[LDA] orthorhombic ordered Si₀.₅Ge₀.₂₅Sn₀.₂₅ (space group Pmm2, no. 25), ε_biax = +2% in the (001) plane: unit-cell edge length a = 4.104 angstrom, unit-cell parameter b = 4.130 angstrom, length of lattice vector c = 5.635 angstrom, density = 4.303 g/cm³, mean nearest-neighbor separation = 2.451 angstrom, minimum first-shell distance around Si = 2.404 angstrom
[PET-OMat-S (machine-learned potential)] CoCuAl (space group Imma), at 12 GPa: average volume per atom = 11.8 A^3/atom
[PBE+D3(BJ)] monoclinic HfPtS₄ (hafnium platinum sulfide) (space group P2/m, no. 10), ε_biax = +1.5% in the (100) plane: average volume per atom = 20.1 A^3/atom
[PBE+D3(BJ)] monoclinic BiSbSe₂Cl₂ (space group P2₁/m, no. 11): avg. NN distance at the Cl site (2 neighbors) = 2.892 angstrom
[LAK] cubic TiHfLaKO₆ (space group F4̄3m, no. 216): formation energy per atom = -3.50 eV atom⁻¹
[PBE+U] orthorhombic Ba₃HfTi₂O₉ (barium hafnium titanium oxide) (space group Amm2, no. 38): electron effective mass = 0.85 m0
[PBE] cubic GeSnO₃ (space group Pm3̄m, no. 221): average volume per atom = 13.5 A^3/atom
[PET-OMAD-S (machine-learned potential)] monoclinic ZrTi₂N₃ (zirconium titanium nitride) (space group P2/m, no. 10): average volume per atom = 10.2 A^3/atom
[HSE06] rhombohedral ordered InSe₀.₇₅S₀.₂₅ (space group R3m, no. 160): calculated electronic band gap = 0.75 eV
[MACE-MPA-0 (machine-learned potential)] cubic InGe (indium germanide) (space group F4̄3m, no. 216): bulk modulus K = 31 GPa
[MACE-MPA-0 (machine-learned potential)] Ta4VN5 (space group P-6m2), +0.8% biaxial strain in the (0001) plane: strain-induced change in total energy = 2.984 meV per atom, mean biaxial stress (tension positive) = 5.669 GPa
[PBEsol] alpha-cobalt metal (space group P6₃/mmc, no. 194), ε_biax = +1% in the (0001) plane: average volume per atom = 10.5 A^3/atom; vs expt.: unstrained Co (P63/mmc): volume 11.08 Å³/atom (diffraction)
[PET-OMat-S (machine-learned potential)] SrFeOS (space group Pmmm) (remark: doubtful: it relaxed to a cell whose proportions differ from the given one's by over 8%; without LO-TO splitting): highest Γ-point phonon frequency = 389 1/cm
[PBE+D3] orthorhombic ZnCdSSe (space group Pmm2, no. 25), ε_biax = +2.25% in the (100) plane: lowest zone-center optical phonon frequency (negative if imaginary) = 60.33 1/cm
[LDA] rhombohedral Zn₅Hg₂S₆Te (space group R3m, no. 160), ε_biax = +2% in the (0001) plane: average volume per atom = 22.3 A^3/atom
[LDA] rhombohedral InGa₂AlO₆ (indium gallium aluminum oxide) (space group R3, no. 146) (remark: doubtful): hole effective mass (harmonic mean over directions) = 1.592 m0
[PBE] trigonal Mn-Co-Ni compound MnCoNi (space group P3m1, no. 156): unit-cell edge length a = 3.994 angstrom, length of lattice vector c = 2.447 angstrom, density = 8.478 g/cm³, mean nearest-neighbor separation = 2.410 angstrom
[r2SCAN] tetragonal GeBiInSe₄ (space group I4̄m2, no. 119): electronic density of states at the Fermi level N(E_F) = 0.168 states/eV per atom
[HSE06] orthorhombic SrPbBi₄O₈ (strontium lead bismuth oxide) (space group Amm2, no. 38): calculated lowest direct bandgap = 2.250 eV
[PET-OMat-S (machine-learned potential)] tetragonal HfCo₂Si₂ (hafnium cobalt silicide) (space group I4/mmm, no. 139): average volume per atom = 13.4 A^3/atom
[PET-MAD-S 1.6 (machine-learned potential)] monoclinic AlAgB₄C₄ (space group P2/m, no. 10) (remark: without LO-TO splitting): highest Γ-point phonon frequency = 1206 1/cm
[PBE] rhombohedral ordered InAs₀.₅Sb₀.₅ (space group R3̄m, no. 166), ε_biax = +1% in the (101̄0) plane: length of lattice vector c = 21.75 angstrom, density = 6.641 g/cm³, mean nearest-neighbor separation = 2.927 angstrom, minimum first-shell distance around In = 2.866 angstrom, distance from indium to the furthest atom in its first coordination sphere = 3.116 angstrom, lattice strain perpendicular to the (101̄0) planes = -1.084 %
[GFN1-xTB (tight binding)] trigonal Ga₆NAs₅ (space group P3m1, no. 156): bulk modulus K = 61 GPa
[MEAM (force field)] orthorhombic Mn-Fe-Ni compound MnFe₂Ni₃ (space group Pmmm, no. 47), ε_biax = +0.75% in the (100) plane: average volume per atom = 11.7 A^3/atom